Computed values

Ca2SiO4 (space group P21/c), -4.5% uniaxial strain along [100] / rigid-ion Morse (force field) / volume 13.6 Å^3/atom [lab value: unstrained Ca2SiO4 (P21/c): volume = 12.32 Å³/atom (diffraction)]
CdI2-type HfS2, -2% biaxial strain parallel to (0001) / PET-OMat-S+D3(BJ) (machine-learned potential) / volume 20.8 Å^3/atom
InTe (space group P63/mmc), -2.4% biaxial strain parallel to (0001) / PBE+D3(BJ) / volume 34.1 Å^3/atom [lab value: unstrained InTe (Fm-3m): volume = 29.22 Å³/atom (diffraction)]
HfPtS4 (space group P2/m), +1.5% biaxial strain parallel to (100) / r2SCAN+D3(BJ) / volume 20.9 Å^3/atom
AlBNSb (space group R3m) / r2SCAN / volume 14.9 Å^3/atom
Pd2Au3In2Si3 (space group P2/m) / PET-OMat-S (machine-learned potential) / volume 18.4 Å^3/atom
GeSiS2Se2 (space group P1), P1 order with 67% unlike pairs / PET-OMAD-S (machine-learned potential) / volume 24.4 Å^3/atom
CuAu-ordered In0.5Ga0.5P (space group P-4m2) / PET-OMAD-S (machine-learned potential) / volume 22.7 Å^3/atom